When K2SO3 (P-3m1, No. 164) is calculated with DD-RSH-CAM, the calculated band gap is 8.97 eV.
We ran HSE06 hybrid DFT on Ga15RuSi16O48 (Cm, No. 8) and found that its calculated band gap is 2.59 eV.
We ran r2SCAN meta-GGA on LaNi5As3 (Cmcm, No. 63) and found that its calculated band gap is 0.00 eV.
When Ca3Cu12RhSn16O48 (P1, No. 1) is calculated with HSE06 hybrid DFT, the calculated band gap is 2.80 eV.
We ran HSE06 hybrid DFT on In10Si2O19 (Pm, No. 6) and found that its calculated band gap is 2.52 eV.
We ran r2SCAN meta-GGA on LiNi4Ge2 (P42/mnm, No. 136) and found that its calculated band gap is 0.00 eV.
When BiMoO4 (P21/c) is calculated with r²SCAN+rVV10, the calculated band gap is 0.37 eV.
We ran r2SCAN meta-GGA on La3NbO7 (Pnma, No. 62) and found that its calculated band gap is 3.46 eV. As measured, La3NbO7 (phase not stated) has a band gap of 3.9 eV (powder).
When In3GeO6 (Cmc21, No. 36) is calculated with HSE06 hybrid DFT, the calculated band gap is 0.00 eV.
When double perovskite Sr2AlTaO6 is calculated with r2SCAN meta-GGA, the calculated band gap is 4.17 eV.
When In8Al(AsF6)7F6 (R-3, No. 148) is calculated with HSE06 hybrid DFT, the calculated band gap is 1.98 eV.
When Cs2NbSeBr5 (I4mm, No. 107) is calculated with HSE06+D3, the calculated band gap is 2.19 eV.
We ran r2SCAN meta-GGA on PdAu3 (I4/mmm, No. 139) and found that its calculated band gap is 0.00 eV.
When antifluorite Mg2Si is calculated with r²SCANh, the calculated band gap is 0.78 eV. Measurements on Mg2Si (Fm-3m) find a band gap of 0.77 eV (extrapolated to 0 K).
We ran r2SCAN meta-GGA on LiCu3Ru2O6 (C2/m, No. 12) and found that its calculated band gap is 0.42 eV.
When Mg2Sn2(TeO4)(SO4)5 (P1, No. 1) is calculated with r²SCANh, the calculated band gap is 4.31 eV.
When P (C2/m, No. 12) is calculated with HSE06 hybrid DFT, the calculated band gap is 3.37 eV. Experiment gives P (A17, Cmce) a band gap of 0.3 eV.
We ran HSE06 hybrid DFT on Ba24NiHf5O36 (P-3, No. 147) and found that its calculated band gap is 2.91 eV.
We ran HSE06 hybrid DFT on InNb3O9 (P21/m, No. 11) and found that its calculated band gap is 4.03 eV.
When hexagonal antiperovskite Ba3BiN is calculated with r²SCANh, the calculated band gap is 1.59 eV.
When MgZn3Te4 (I-42m, No. 121) is calculated with G0W0 with spin-orbit coupling, the calculated band gap is 2.57 eV. Experiment gives MgZn3Te4 (alloy, F-43m) a band gap of 2.4 eV (UV-vis-NIR transmittance).
When La4Bi2O (I4/mmm, No. 139) is calculated with r2SCAN meta-GGA, the calculated band gap is 0.00 eV.
We ran HSE06 hybrid DFT on Bi7IrAs8S24 (P1, No. 1) and found that its calculated band gap is 1.67 eV.
When BeAu2SiSe4 (I-4) is calculated with HSE06 hybrid DFT, the calculated band gap is 1.36 eV.